1. Sr2CaMoO6 (strontium calcium molybdenum oxide) [Pmmn]: r2SCAN meta-GGA mean atomic volume 14.2 Å^3/atom [experiment: Sr2CaMoO6 (P21/c): volume 13.79 Å³/atom (diffraction)]
2. AgGa0.733Al0.267O2 [R-3m], random substitutional alloy: r2SCAN meta-GGA mean atomic volume 11.7 Å^3/atom
3. Ca3GeI8 [R-3m]: r2SCAN+rVV10 mean atomic volume 39.3 Å^3/atom
4. Al0.867B0.133N [P6_3mc], random substitutional alloy: r2SCAN meta-GGA mean atomic volume 9.8 Å^3/atom
5. Nb0.75Tb0.25B2 [P6/mmm], random alloy: r2SCAN meta-GGA mean atomic volume 9.8 Å^3/atom
6. BaSc2Si3O10 [P2_1/m]: r2SCAN meta-GGA mean atomic volume 12.4 Å^3/atom [experiment: volume 12.37 Å³/atom (diffraction)]
7. Pd0.25Pt0.75Si [Pnma], random substitutional alloy: r2SCAN meta-GGA mean atomic volume 15.0 Å^3/atom
8. Mn3Ni0.75Cu0.25N [Pm-3m], random substitutional alloy: r2SCAN meta-GGA mean atomic volume 11.8 Å^3/atom